| Compound | Symmetry | System | Functional | Remark | Result | experiment |
|---|---|---|---|---|---|---|
| Ag1 Al5 Co2 Ni2 | P2/m | - | PBEsol | - | D(E) averaged from about 0.2 eV below to about 0.2 eV above E_F 0.516 states/eV per atom | - |
| Nb5 Ni1 Pt1 Ti1 | Pmm2 | +0.75% biaxial strain in the (100) plane | MACE-MPA-0 (machine-learned potential) | - | atomic volume 16.9 Å³ per atom | - |
| Se6 V1 W2 | P-31m | - | BEEF-vdW | - | formation energy -0.39 eV atom⁻¹ | - |
| Mo5 Ta3 | Imm2 | - | EAM (force field) | - | atomic volume 16.4 Å³ per atom | - |
| Co1 Mn2 O4 S2 | Cm | - | HISS | doubtful: the k-mesh, or the interpolation on it, may be too coarse | magnetic moment 0.70 Bohr magnetons per atom | - |
| Al5 Mo1 Rh4 | P4/mmm | on the lattice of Ti5MoRh4 | SCAN | - | magnetic moment 0.13 Bohr magnetons per atom | - |
| Ba1 O8 Se2 Tl2 | R-3m | - | SevenNet-0 (machine-learned potential) | without LO-TO splitting | highest Γ-point phonon frequency 803 cm⁻¹ | - |
| Bi2 Cd1 S4 | R-3m | -0.75% uniaxial strain along [1-100] | rev-vdW-DF2 | - | average electron effective mass 0.20 mₑ | - |
| CZTS (Cu2ZnSnS4) | I-4 | - | r2SCAN | - | formation energy -0.58 eV atom⁻¹ | formation enthalpy -467.6 kJ/mol |
| ordered Sn0.5Ge0.5Se | P21/m | - | PBEsol | doubtful: it includes the strain energy of another functional's geometry | ΔE relative to the P21/c configuration 8.804 meV per atom | - |
| trigonal barium disilicide | P-3m1 | -2% uniaxial strain along [1-100] | HSE06 | - | calculated electronic band gap 0.00 eV | unstrained BaSi2 (orthorhombic, BaSi2 type, Pnma): band gap 1.3 eV (300 K, indirect; one of two listed values) |
| rhombohedral lanthanum ferrite | - | +1% uniaxial strain along [11-20] | PBEsol | doubtful | atomic volume 11.2 Å³ per atom | unstrained LaFeO3 (Pnma): volume 12.14 Å³/atom (275 K, diffraction) |